crystal & space group & system & method & remark & result & experiment \\
\hline
LaNi2Pt3 & Cmmm & - & PBE & doubtful & enthalpy of mixing ΔH_mix from the P6/mmm end members LaNi₅ and LaPt₅ -49.44 meV/atom & - \\
BiSb₃SeTe₅ & R3m & nitrogen-on-selenium substitution, 1/4 substitution & rev-vdW-DF2 & doubtful: it includes the strain energy of another functional's geometry & energy of substitution 2.68 eV & - \\
ordered GaTe₀.₂₅Se₀.₅S₀.₂₅ & P3m1 & silicon-on-gallium substitution (site 1 of 4), 1/16 substitution & PBE+D3(BJ) & - & energy of substitution 1.29 eV & - \\
antifluorite Rb₂Se & - & - & MACE-MPA-0 (machine-learned potential) & - & volume per atom 45.8 Å3/atom & volume = 42.97 Å³/atom (diffraction) \\
AgAuCu3Al5 & Cm & - & PBE & - & density of electronic states g(E) within roughly 0.4 eV on either side of the Fermi level 0.229 states/eV per atom; enthalpy of mixing ΔH_mix from the C2/m end members Au₂Cu₃Al₅ and Ag₂Cu₃Al₅ -0.670 meV/atom & - \\
SnSb2Te4 & R-3m & sheet, 2 layers & LDA & - & cleavage energy 0.41 J/m^2 & - \\
CoNiCu & Imm2 & (010) surface plane, 7.2-Å-thick slab & PBEsol & - & density of electronic states g(E) within roughly 0.2 eV on either side of the Fermi level 1.280 states/eV per atom; spin polarization near the Fermi level -74.57 %; largest local magnetic moment (spin contribution) 1.860 Bohr magnetons & - \\
NiNbO₄ & P2/c & - & r2SCAN & - & E_form -2.07 eV atom⁻¹ & - \\
HPbOBr & Pnma & (100) surface plane, 3.6-Å-thick slab & PBEsol & - & valence band maximum below the vacuum level 5.96 eV & - \\
Cd₂SeSO₈ & Pm & neutral cadmium monovacancy (site 2 of 2), 24-atom supercell, referenced to the pure elements & r2SCAN & doubtful: it includes the strain energy of another functional's geometry & E_f 6.70 eV & - \\
CdZn₂O₃ & P3m1 & gallium-on-cadmium substitution (site 2 of 2), 1/6 substitution & PBE+D3 & - & theoretical maximum gap around the Fermi energy 0.212 eV; theoretical HOMO-LUMO gap 0.000 eV & - \\
ordered Cd₀.₅Zn₀.₅O & P3m1 & - & HSE03 & - & theoretical maximum gap around the Fermi energy 1.030 eV; theoretical HOMO-LUMO gap 1.030 eV & - \\
CoAl₂ & P3̄m1 & - & PET-OMat-S (machine-learned potential) & - & modulus of rigidity (Hill average) 40.86 GPa; Young's modulus (Voigt–Reuss–Hill average) 107.7 GPa; elastic stiffness c11 165.5 GPa; elastic stiffness c12 85.62 GPa; elastic stiffness c13 66.66 GPa; elastic stiffness c33 131.6 GPa & - \\
Ru & Fm3̄m & (111) surface plane, 13.2-Å-thick slab & r2SCAN & - & electron work function 4.97 eV & Ru (hcp, P63/mmc): work function = 4.52 eV (photoelectric) \\
WGe₂ & I4/mmm & (100) surface plane, 8.4-Å-thick slab & optB86b-vdW & - & electron work function 4.85 eV & - \\
LiCuCl₂ & P3m1 & - & PBE & - & a-axis lattice constant 3.877 angstrom; c lattice constant 6.274 angstrom; calculated density 2.875 g/cm3; nearest-neighbor distance averaged over all atoms 2.356 angstrom; mean separation ⟨d⟩ between lithium and its 4 closest neighbors 2.376 angstrom & - \\
AuCu3-type LaPb₃ & - & (111) surface plane, 8.6-Å-thick slab & PBE & - & specific surface energy 0.45 J/m^2 & - \\
hexagonal diamond Si & - & (112̄0) surface plane, 9.5 Å thick hydrogen-passivated film & LDA & - & theoretical band-gap energy 1.19 eV & bulk Si (4-layer polytype, P63/mmc): band gap = 1.2 eV (optical transmission) \\
CdTeMoO₆ & P4̄2₁m & - & PBE+D3(BJ) & - & volume per atom 14.2 Å3/atom & volume = 14.05 Å³/atom (diffraction) \\
Ti₄HgPbC₂ & P6̄m2 & (112̄0) surface plane, 6.3-Å-thick slab & PBEsol & - & specific surface energy 2.18 J/m^2 & - \\
PdPtCd4Zn2 & Pmm2 & - & PBE & - & a-axis lattice constant 3.066 angstrom; cell length b 4.579 angstrom; c lattice constant 10.22 angstrom; calculated density 10.21 g/cm3; nearest-neighbor distance averaged over all atoms 2.815 angstrom; mean separation ⟨d⟩ between zinc and its 12 closest neighbors 2.932 angstrom & - \\
V₃Si₄As₂ & C222 & (001) surface plane, 12.9-Å-thick slab & PET-MAD-S 1.6 (machine-learned potential) & - & specific surface energy 1.96 J/m^2 & - \\
YInSSe₂ & R3m & 2D sheet, 2 ML & LDA & doubtful & electron affinity (EA) 6.33 eV & - \\
Al₆P₅N & P31m & neutral native nitrogen interstitial, 36-atom supercell & PBEsol & doubtful & theoretical maximum gap around the Fermi energy 0.532 eV & - \\